Calculated properties

ZnAu₅Na [I-4m2] by LDA (VWN) (remark: doubtful: the k-mesh, or the interpolation on it, may be too coarse) => DOS within ~0.2 eV of EF 0.202 states/eV per atom
Mo2NiPt [Pmm2], at 6 GPa by r²SCAN+SOC => DOS within ~0.2 eV of EF 0.751 states/eV per atom, mean Fermi velocity ⟨vF⟩ 3.447 10⁵ m/s
WRb₂ClI₂Br₃ [Fmm2], uniaxial strain ε = -0.5% along [100] by r²SCAN+SOC => DOS within ~0.2 eV of EF 0.945 states/eV per atom
W₂NbS₂Se₄ [P3m1] by GGA-PBEsol => DOS within ~0.2 eV of EF 0.363 states/eV per atom
TiCoScSi₂ [C2/m] by SCAN+rVV10 => DOS within ~0.2 eV of EF 0.520 states/eV per atom
NiFe₇ [Cmmm], +3.6% (001) biaxial strain, out-of-plane dimension fixed by vdW-DF-C09 => DOS within ~0.2 eV of EF 1.022 states/eV per atom, spin polarisation in the vicinity of the Fermi level 7.59 %, largest atomic spin magnetic moment 2.513 μ_B
Al₂B₂NAs₃ [Amm2], fixed Ga₂B₂NAs₃ cell by rSCAN => DOS within ~0.2 eV of EF 0.121 states/eV per atom
VTiS₂Se₂ [P-6m2] by r²SCAN+rVV10 => DOS within ~0.2 eV of EF 0.139 states/eV per atom, spin polarisation in the vicinity of the Fermi level 56.28 %, largest atomic spin magnetic moment 1.193 μ_B
Heusler NbCo2Al [Fm-3m], -1% uniaxial strain along [001] by GGA-PBEsol => DOS within ~0.2 eV of EF 0.403 states/eV per atom, mean Fermi velocity ⟨vF⟩ 2.856 10⁵ m/s, spin polarisation in the vicinity of the Fermi level 36.36 %, largest atomic spin magnetic moment 1.026 μ_B, ΔE vs. the undeformed cell 0.851 meV/atom, uniaxial stress σ (positive in tension) -2.035 GPa [expt.: unstrained NbCo2Al (Fm-3m): ordered moment 0.67 μB (for Co)]
GeSi₈C [R3m], fixed SnSi₈C cell by GGA-PBEsol (remark: doubtful) => DOS within ~0.2 eV of EF 0.080 states/eV per atom
GaTiBr₆ [R-3] by GAM => DOS within ~0.2 eV of EF 0.359 states/eV per atom
Sc₄Sb₃Se [Cmmm], (001) in-plane biaxial strain of +1% by r²SCAN => DOS within ~0.2 eV of EF 0.304 states/eV per atom, ΔE vs. the undeformed cell 1.973 meV/atom, average in-plane normal stress (+ tensile, − compressive) 1.365 GPa
TaHfSeTe₃ [Pm], +2% (001) biaxial strain, out-of-plane dimension fixed by N12 => DOS within ~0.2 eV of EF 0.499 states/eV per atom
NbZrF₆ [Fm-3m] by GGA-PBEsol (remark: doubtful: a missing or small moment may come from starting with too little spin, or none) => DOS within ~0.2 eV of EF 1.035 states/eV per atom
PdSr₃Na [I4mm] by GGA-PBEsol => DOS within ~0.2 eV of EF 0.810 states/eV per atom, Hill shear modulus 8.77 GPa, VRH-averaged elastic modulus E 22.05 GPa, C11 38.78 GPa, C12 10.09 GPa, C13 7.55 GPa
PdB [Cmcm] by r²SCAN => DOS within ~0.2 eV of EF 0.361 states/eV per atom, mean Fermi velocity ⟨vF⟩ 5.609 10⁵ m/s